DFT results

## RuPt5 (Cmmm), constrained to the RuIr5 lattice
DFT (PBEsol) results
remark: without LO-TO splitting
highest-frequency Γ mode without LO–TO splitting: 234 cm-1

## HgMg3Se3Te (P3m1), (11-20)-plane biaxial strain: +1.2%
B3LYP+SOC results
calculated E_gap: 1.12 eV

## CuAuHgSiSe4 (I-4)
DFT-LDA results
volume per atom: 22.8 Å^3/atom

## ordered Ru2Ge0.5Si0.5 (P4/mmm)
r²SCAN+SOC results
electronic DOS in a window of about ±0.2 eV centered on the Fermi energy: 1.195 states/eV per atom

## Nb5Mo (Cmmm)
DFT (PBEsol) results
lowest zone-center optical phonon frequency (negative if imaginary): 120.3 cm-1

## Li2HgSiSe2Te2 (Fmm2), applied [010]–[100] shear of +2.4%
HSE06 hybrid DFT results
lowest zone-center optical phonon frequency (negative if imaginary): 25.64 cm-1

## SrRuNiO6 (P312)
r2SCAN meta-GGA results
formation energy from the elements: -1.48 eV per atom

## Cu8Co (I4/mmm), constrained to the Cu8Al lattice
PET-OMat-S (machine-learned potential) results
lowest zone-center optical phonon frequency (negative if imaginary): 136.8 cm-1

## perovskite KTO
DFT-LDA results
volume per atom: 12.3 Å^3/atom
experimental value: volume = 12.69 Å³/atom (298 K, diffraction)

## Fe3Co4Ge (P4/mmm), at 8 gigapascals
r²SCAN+rVV10 results
total magnetic moment per atom: 1.95 Bohr magnetons per atom

## Y6Pd2Li3Ag (I4mm)
MACE-MPA-0 (machine-learned potential) results
vt (polycrystal): 2.146 km/s
θD from elastic constants: 247.2 K

## SrZn2TeO6 (R-3)
DFT (PBEsol) results
static dielectric constant ε0: 11.7

## Fe3CuNi2Ge2 (Fmmm)
PET-OMat-S (machine-learned potential) results
formation energy from the elements: -0.09 eV per atom

## Zr2AuZn (Cmmm)
HSE03 results
volume per atom: 19.1 Å^3/atom

## SrZnInSi2 (Imm2)
PET-OMAD-S (machine-learned potential) results
GH: 25.51 GPa
aggregate Young's modulus Y (VRH): 66.97 GPa
Poisson's ratio νH in the Hill approximation: 0.312
polycrystalline longitudinal sound velocity: 4.285 km/s
vt (polycrystal): 2.237 km/s
θD from elastic constants: 269.6 K

## Sc2Co3Ga (R-3m)
optPBE-vdW results
calculated E_gap: 0.00 eV

## ordered Ti0.5Zr0.5B2 (P6/mmm)
DFT (PBEsol) results
formation energy from the elements: -1.09 eV per atom

## YScF6 (Fm-3m)
HSE06 hybrid DFT results
calculated E_gap: 9.35 eV

## Cs2PbS2O8 (R-3m)
DFT (PBEsol) results
θD from elastic constants: 191.4 K

## NaBiHf2O6 (Imm2), +2% [001] uniaxial strain
r2SCAN meta-GGA results
remark: without LO-TO splitting
highest-frequency Γ mode without LO–TO splitting: 795 cm-1

## Ca2AgAlTe4 (I-42m)
r2SCAN meta-GGA results
formation energy from the elements: -0.99 eV per atom

## SnPbTe2 (R-3m)
MS1 results
calculated E_gap: 0.30 eV

## NbV2C2 (R-3m)
RPA@r²SCAN results
formation energy from the elements: -0.55 eV per atom

## Sr2LuSbO6 (C2/m)
r2SCAN meta-GGA results
formation energy from the elements: -2.95 eV per atom